SrPtAuZn [R3m] by r2SCAN → theoretical density 10.04 g/cm3, ⟨d_NN⟩ 2.764 angstrom, a-axis lattice constant 4.439 angstrom, cell parameter along the c axis 15.85 angstrom, mean Au-site bond distance (CN = 7) 2.816 angstrom
Bi2S2ICl [Pm] by r2SCAN+D3(BJ) → theoretical density 5.724 g/cm3, ⟨d_NN⟩ 2.836 angstrom, average bond length from Cl to its 3 closest atoms 2.923 angstrom, average bond length from I to its 3 closest atoms 3.222 angstrom
CaAs₂ [C2/m] by r2SCAN → theoretical density 4.320 g/cm3, ⟨d_NN⟩ 2.698 angstrom, a-axis lattice constant 10.78 angstrom, b lattice parameter 3.747 angstrom, cell parameter along the c axis 7.230 angstrom, conventional-cell β 91.63 degrees
BaMg₂Bi₂O₈ [R-3] by r2SCAN → theoretical density 6.380 g/cm3, ⟨d_NN⟩ 2.089 angstrom, a-axis lattice constant 5.318 angstrom, cell parameter along the c axis 23.34 angstrom, mean Bi-site bond distance (CN = 4) 2.002 angstrom
Cd3Pb2STe4 [R3m] by r2SCAN → theoretical density 5.795 g/cm3, ⟨d_NN⟩ 2.843 angstrom, a-axis lattice constant 4.512 angstrom, cell parameter along the c axis 63.09 angstrom, mean Pb-site bond distance (CN = 4) 3.117 angstrom
Pb₃CdSSe₃ [Cm] by HSE06 → theoretical density 7.688 g/cm3, ⟨d_NN⟩ 2.896 angstrom, a-axis lattice constant 14.05 angstrom, b lattice parameter 4.225 angstrom, cell parameter along the c axis 7.407 angstrom, conventional-cell β 99.78 degrees
CdZn3SeTe3 [Amm2] by r2SCAN → theoretical density 5.587 g/cm3, ⟨d_NN⟩ 2.579 angstrom, a-axis lattice constant 4.331 angstrom, b lattice parameter 8.633 angstrom, cell parameter along the c axis 12.25 angstrom, mean Zn-site bond distance (CN = 4) 2.621 angstrom
Ag₃InGa₂O₆ [C2/m] by HSE06 → theoretical density 7.235 g/cm3, ⟨d_NN⟩ 2.042 angstrom, a-axis lattice constant 5.356 angstrom, b lattice parameter 9.281 angstrom, cell parameter along the c axis 6.473 angstrom, conventional-cell β 106.0 degrees
Ca₂Y₆Ga₃Si [I4mm] by r2SCAN → theoretical density 4.274 g/cm3, ⟨d_NN⟩ 3.116 angstrom, a-axis lattice constant 4.980 angstrom, cell parameter along the c axis 26.66 angstrom, mean Ca-site bond distance (CN = 14) 3.953 angstrom
GaAl2Sb3 [I-4m2] by r2SCAN → theoretical density 4.612 g/cm3, ⟨d_NN⟩ 2.669 angstrom, a-axis lattice constant 4.366 angstrom, cell parameter along the c axis 18.47 angstrom, mean Sb-site bond distance (CN = 4) 2.671 angstrom
KBaSb [P6₃/mmc] by r2SCAN → theoretical density 4.220 g/cm3, ⟨d_NN⟩ 3.563 angstrom, a-axis lattice constant 6.031 angstrom, cell parameter along the c axis 7.449 angstrom, mean Ba-site bond distance (CN = 11) 3.781 angstrom
SrPdMnSiGe [C2] by PBEsol → theoretical density 6.332 g/cm3, ⟨d_NN⟩ 2.596 angstrom, average bond length from Ge to its 5 closest atoms 2.524 angstrom, average bond length from Si to its 5 closest atoms 2.466 angstrom
HfPdSi [Pnma] by PBEsol → theoretical density 11.01 g/cm3, ⟨d_NN⟩ 2.547 angstrom, a-axis lattice constant 6.523 angstrom, b lattice parameter 3.848 angstrom, cell parameter along the c axis 7.521 angstrom, mean Pd-site bond distance (CN = 4) 2.488 angstrom [experiment: a = 6.57, b = 3.874, c = 7.565 Å (diffraction, on the paper's own axes)]
CaSi2 [P4332] by r2SCAN → theoretical density 2.488 g/cm3, ⟨d_NN⟩ 2.606 angstrom, a-axis lattice constant 6.357 angstrom, average bond length from Ca to its 8 closest atoms 3.178 angstrom [experiment: CaSi2 (R-3m): density 2.5 g/cm³ (298 K)]
YTaO4 [Cmc21] by r2SCAN → theoretical density 7.048 g/cm3, ⟨d_NN⟩ 1.996 angstrom, a-axis lattice constant 3.848 angstrom, b lattice parameter 15.12 angstrom, cell parameter along the c axis 5.410 angstrom, mean Y-site bond distance (CN = 9) 2.572 angstrom [experiment: YTaO4 (phase not stated): density 7.5 g/cm³ (Nb-activated phosphor)]
Tl₂TaSI₅ [I4mm] by HSE06 → theoretical density 5.630 g/cm3, ⟨d_NN⟩ 2.852 angstrom, a-axis lattice constant 7.959 angstrom, cell parameter along the c axis 11.70 angstrom, average bond length from Tl to its 12 closest atoms 4.085 angstrom